Task: estimate the r2SCAN result for Zn$_{4}$CO in P1, no. 1.
Answer: density 5.82 g/cm^3, decomposition energy (negative if stable) 84 meV atom⁻¹, atomization energy per atom 3.18 eV per atom and DOS at the Fermi level 0.11 per eV per atom

Q: What does r2SCAN+U+rVV10 give for Bi$_{2}$Co$_{2}$O$_{5}$ in Pccn, no. 56?
A: The largest atomic magnetic moment is 2.45 μ_B, the net magnetization is 0.00 T and the lowest energy among non-FM spin configurations, referenced to FM is -36 meV per magnetic atom.

Q: What does r2SCAN give for Ba2LaBiNi2Ru2O12 in R-3?
A: The magnetic moment per atom is 0.3 μB/atom.

Task: estimate the r2SCAN result for Be$_{2}$SiO$_{2}$NF in P2$_{1}$/m, no. 11.
Answer: formation energy from the elements -2.6 eV per atom

Task: estimate the r2SCAN result for Ca$_{3}$Y$_{2}$P$_{4}$ in Cmcm, no. 63.
Answer: magnetic moment per atom 0.0 μB/atom

Q: What does r2SCAN+rVV10 give for YZr2Te3 in P-6m2?
A: The density is 7.07 g/cm^3, the decomposition energy (negative if stable) is 53 meV atom⁻¹, the atomization energy per atom is 5.18 eV per atom and the DOS at the Fermi level is 0.23 per eV per atom.

Task: estimate the r2SCAN+rVV10 result for Nb2S5 in P21/m.
Answer: cell volume per atom 20 Å³/atom

Task: estimate the r2SCAN result for MgZn2GaN3 in Cm.
Answer: shear modulus of elasticity 77 GPa and Young's modulus of elasticity 198 GPa

Task: estimate the r2SCAN result for PdCrTe$_{2}$ in P$\bar{3}$m1, no. 164.
Answer: largest atomic magnetic moment 3.43 μ_B, net magnetization 0.00 T, magnitude of the spin polarisation P at the Fermi energy 0.00 % and lowest energy among non-FM spin configurations, referenced to FM -49 meV per magnetic atom

Task: estimate the r2SCAN+rVV10 result for In$_{2}$AsN in Pna2$_{1}$, no. 33.
Answer: density 6.35 g/cm^3, decomposition energy (negative if stable) 83 meV atom⁻¹ and atomization energy per atom 3.46 eV per atom

Task: estimate the r2SCAN result for the (011) surface of BeV$_{2}$O$_{6}$ in P2, no. 3.
Answer: surface energy 0.5 J m⁻²

Q: What does r2SCAN give for LaMnCo$_{8}$Si$_{4}$ in I4/mcm, no. 140?
A: The density is 7.29 g/cm^3, the decomposition energy (negative if stable) is 73 meV atom⁻¹, the atomization energy per atom is 4.92 eV per atom and the DOS at the Fermi level is 0.33 per eV per atom.

Q: What does r2SCAN+rVV10 give for Sc$_{3}$Se$_{5}$ in P$\bar{1}$, no. 2?
A: The cell volume per atom is 24 Å³/atom.

Task: estimate the r2SCAN+rVV10 result for InSiTe$_{3}$ in R$\bar{3}$, no. 148.
Answer: density 5.58 g/cm^3, decomposition energy (negative if stable) -39 meV atom⁻¹ and atomization energy per atom 3.29 eV per atom

Q: What does GW (G0W0 from HSE06) give for TeO$_{3}$ in Fd$\bar{3}$m, no. 227?
A: The computed energy band gap is 3.5 eV.
In the lab, TeO3 (VF3-type rhombohedral (phase I, beta-TeO3), R-3c) shows a band gap of 3.25 eV (powder).

Q: What does r2SCAN+U give for the (100) surface of La2NiO4 in P42/ncm?
A: The surface energy is 1.1 J m⁻².

Q: What does the learned potential PET-OMATPES, at its own relaxed structure and not DFT's give for Gd$_{3}$GaO$_{6}$ in Cmc2$_{1}$, no. 36?
A: The volume after relaxation with a machine learning potential is 13.85 Å³/atom, the formation energy from a machine learning potential at its own optimized geometries is -3.354 eV per atom and the energy relative to competing phases from a machine-learning potential at its own optimized geometries is -9 meV atom⁻¹.
In the lab, Gd3GaO6 (Cmc21) shows a volume of 13.89 Å³/atom (diffraction).

Q: What does r2SCAN give for the (01-13) surface of BaSrGe4 in P-3m1?
A: The work function is 2.9 eV.

Q: What does r2SCAN give for Ta$_{3}$O$_{4}$N in P321, no. 150?
A: The magnetic moment per atom is 0.0 μB/atom.

Task: estimate the r2SCAN result for InRuO$_{4}$ in I4$_{1}$md, no. 109.
Answer: computed energy band gap 0.5 eV

Task: estimate the r2SCAN result for Mn$_{2}$IrPd$_{2}$Zn in P4/mmm, no. 123.
Answer: magnetic moment per atom 0.1 μB/atom

Q: What does r2SCAN+rVV10 give for CoTa2S6 in Pm?
A: The computed energy band gap is 0.0 eV.

Task: estimate the r2SCAN result for SrCoSb$_{2}$S$_{5}$ in P2$_{1}$, no. 4.
Answer: density 4.01 g/cm^3, decomposition energy (negative if stable) 119 meV atom⁻¹ and atomization energy per atom 3.67 eV per atom

Q: What does PBEsol give for TiCrMnC in P4/nmm, no. 129 (remark: the magnetic order is undecided)?
A: The largest atomic magnetic moment is 1.33 μ_B, the net magnetization is 0.00 T and the magnitude of the spin polarisation P at the Fermi energy is 0.00 %.

Q: What does r2SCAN+U give for Ni$_{2}$WO$_{4}$(O$_{2}$) in Pc, no. 7?
A: The density is 7.16 g/cm^3.

Q: What does r2SCAN+rVV10 give for YCu$_{5}$S$_{4}$ in P$\bar{1}$, no. 2?
A: The cell volume per atom is 16 Å³/atom.

Task: estimate the B3LYP result for ZnWO$_{4}$ in P2/c, no. 13.
Answer: computed direct band gap 4.77 eV, computed band gap with SOC 4.73 eV, density 7.61 g/cm^3 and decomposition energy (negative if stable) 78 meV atom⁻¹
As measured, ZnWO4 (P2/c) has a density of 7.872 g/cm³ (wolframite, 298 K, X-ray diffraction).

Q: What does r2SCAN give for Fe$_{2}$Ni in I4/mmm, no. 139?
A: The magnetic moment per atom is 2.1 μB/atom.

Q: What does r2SCAN+rVV10 give for LiAl(CO$_{3}$)$_{2}$·10H$_{2}$O in P$\bar{1}$, no. 2?
A: The computed direct band gap is 5.77 eV.

Task: estimate the r2SCAN result for SrCaHf2O6 in Cmcm.
Answer: cell volume per atom 13 Å³/atom

Q: What does HSE06 give for AlBO$_{2}$ in Pmmn, no. 59?
A: The magnetic moment per atom is 0.0 μB/atom.

Task: estimate the PBEsol result for the (100) surface of RuO$_{2}$ in P4$_{2}$/mnm, no. 136.
Answer: work function 5.7 eV
In experiments on RuO2 (P42/mnm), the work function is 4.95 eV (uniformly oxidised above 600 C).